DFT results

scheelite-type CaMoO4 [I41/a], Ru substituting for Mo, 1 in 4 by HSE06 (remark: doubtful) → calculated widest gap near the Fermi level 2.392 eV; vs experimental value: undoped CaMoO4 (tetragonal scheelite, I41/a): band gap = 4.5 eV (single crystal, optical absorption)
Cd4HgS2Se3 [Cm], point defect Se_i^{0}, 30-atom cell by PBEsol → calculated widest gap near the Fermi level 0.435 eV, calculated gap between filled and empty levels 0.435 eV
Y2Sc3In3N8 [Cmm2], point defect P_N (next to 1 In, 3 Sc and 2 Y), 1 in 16 by HSE06 → calculated widest gap near the Fermi level 1.987 eV, calculated gap between filled and empty levels 1.987 eV
chalcopyrite cadmium silicon arsenide, point defect Mo_Cd, 10% Mo by mBEEF → calculated widest gap near the Fermi level 0.818 eV, calculated gap between filled and empty levels 0.818 eV; vs experimental value: CdSiAs2 (chalcopyrite, I-42d): band gap = 1.52 eV (300 K, direct, undoped)
MgCd2Se3 [Cm] by r2SCAN+rVV10 → calculated widest gap near the Fermi level 1.532 eV, calculated gap between filled and empty levels 1.532 eV
strontium molybdate (SrMoO4) [C2/c] by DD-RSH-CAM → calculated widest gap near the Fermi level 7.077 eV, calculated gap between filled and empty levels 7.077 eV
Tl2PdClBr3 [Amm2], point defect v_Br^{0} (site 2 of 2), 28-atom cell by HSE06 (remark: doubtful) → calculated widest gap near the Fermi level 1.637 eV
RbGeO6I [P312], point defect v_O^{0}, 27-atom cell by GW (G₀W₀@PBEsol) → calculated widest gap near the Fermi level 4.573 eV, calculated gap between filled and empty levels 4.573 eV
MgCd2ZnO4 [P2/m], point defect Cd_Zn^{0}, 32-atom cell by PBEsol → calculated widest gap near the Fermi level 0.284 eV, calculated gap between filled and empty levels 0.284 eV
Na2TlBiI6 [R3], point defect v_I^{0} (site 1 of 2), 30-atom cell by r2SCAN → calculated widest gap near the Fermi level 1.121 eV, calculated gap between filled and empty levels 1.121 eV
InSb5Te9 [P3m1] by PBEsol0 (remark: doubtful) → calculated widest gap near the Fermi level 0.747 eV, calculated gap between filled and empty levels 0.747 eV
Cu2InGaSe4 [I-42m], point defect Zn_Ga, 1 in 4 by HSE06 → calculated widest gap near the Fermi level 0.890 eV, calculated gap between filled and empty levels 0.000 eV
SrMgH4 [Cmc21], K substituting for Sr, 8.33% K by optB88-vdW → calculated widest gap near the Fermi level 3.133 eV, calculated gap between filled and empty levels 0.000 eV
α-CaB2H8 [Fddd], point defect v_B^{0}, 44-atom cell by HSE06 → calculated widest gap near the Fermi level 4.981 eV, calculated gap between filled and empty levels 1.013 eV, net spin moment of the cell 1 μB, largest spin moment on one atom 0.065 μB
β-Al2TiO5 [Cmcm], Fe substituting for Al, 1 in 12 by PBEsol → calculated widest gap near the Fermi level 0.851 eV, calculated gap between filled and empty levels 0.851 eV
LiNbO3-type magnesium titanate [R3c], point defect Br_O, 1 in 24 by HSE06 → calculated widest gap near the Fermi level 2.938 eV, calculated gap between filled and empty levels 1.764 eV, net spin moment of the cell 1 μB, largest spin moment on one atom 0.679 μB; vs experimental value: undoped MgTiO3 (geikielite, R-3): band gap = 3.7 eV
LiCoPO4 [C2/c], neutral Co-on-Li antisite, 42-atom cell by r2SCAN → calculated widest gap near the Fermi level 0.727 eV, calculated gap between filled and empty levels 0.079 eV; vs experimental value: undoped LiCoPO4 (Pnma): optical gap = 4.6 eV (powder, main absorption edge in diffuse reflectance)
InGa7Se6S2 [P3m1] by DD-RSH-CAM → calculated widest gap near the Fermi level 2.099 eV, calculated gap between filled and empty levels 2.099 eV
rh-indium(III) oxide by WC → calculated widest gap near the Fermi level 1.160 eV, calculated gap between filled and empty levels 1.160 eV; vs experimental value: optical gap = 3.7 eV (corundum (α))
YLuSc2O6 [R3], neutral Sc-on-Lu antisite, 40-atom cell by HSE06 → calculated widest gap near the Fermi level 6.221 eV, calculated gap between filled and empty levels 6.221 eV
CdZnI4 [P-4m2] by HSE06+D3(BJ) → calculated widest gap near the Fermi level 3.263 eV, calculated gap between filled and empty levels 3.263 eV
In2Ga2P3As [Fmm2] by GW (G₀W₀@r2SCAN) → calculated widest gap near the Fermi level 1.512 eV, calculated gap between filled and empty levels 1.512 eV
Mg3CdO4 [Pmn21], point defect Ga_Cd, 1 in 4 by LDA → calculated widest gap near the Fermi level 1.903 eV, calculated gap between filled and empty levels 0.000 eV
orthorhombic MgGeN2 [Pna21], W substituting for Mg, 1 in 8 by r2SCAN → calculated widest gap near the Fermi level 2.489 eV, calculated gap between filled and empty levels 0.161 eV; vs experimental value: MgGeN2 (Pna21): band gap = 4.28 eV (film, optical transmittance)
chalcopyrite silver indium sulfide [I-42d], substitutional vanadium impurity at the In site, 1 in 10 by DD-RSH-CAM → calculated widest gap near the Fermi level 2.107 eV, calculated gap between filled and empty levels 2.107 eV, net spin moment of the cell 2 μB, largest spin moment on one atom 1.838 μB; vs experimental value: undoped AgInS2 (chalcopyrite, I-42d): band gap = 1.9 eV (298 K, low-temperature form)
scheelite-type ScVO4 [I41/a], In substituting for Sc, 1 in 4 by evGW0@r2SCAN → calculated widest gap near the Fermi level 4.434 eV, calculated gap between filled and empty levels 4.434 eV; vs experimental value: undoped ScVO4 (I41/amd): optical gap = 3.49 eV (77 K, lowest band of the luminescence excitation spectrum)
indium nitride (InN) [F-43m], point defect Se_N, 1 in 16 by HSE06 → calculated widest gap near the Fermi level 0.250 eV, calculated gap between filled and empty levels 0.000 eV; vs experimental value: undoped InN (zincblende, F-43m): band gap = 0.61 eV (direct)
CdBiS2Cl [C2/m], point defect Te_Cl, 1 in 6 by r2SCAN (remark: doubtful) → calculated widest gap near the Fermi level 1.080 eV
Sr3PbTe4 [Pmmm], point defect v_Pb^{0}, 32-atom cell by HSE12s → calculated widest gap near the Fermi level 1.456 eV, net spin moment of the cell 2 μB, largest spin moment on one atom 0.365 μB
Mg3VO4 [P2/c], neutral vanadium antisite on the Mg site (site 2 of 3), 32-atom cell by GW (G₀W₀@r2SCAN) → calculated widest gap near the Fermi level 2.687 eV, calculated gap between filled and empty levels 2.687 eV
CsC2N2I3 [Pmmn], point defect Si_N, 1 in 8 by HSE06 → calculated widest gap near the Fermi level 1.861 eV, calculated gap between filled and empty levels 1.182 eV, net spin moment of the cell 1 μB, largest spin moment on one atom 0.288 μB
Sn3SiO8 [Immm], neutral O interstitial, 36-atom cell by vdW-DF-cx → calculated widest gap near the Fermi level 1.706 eV, calculated gap between filled and empty levels 1.706 eV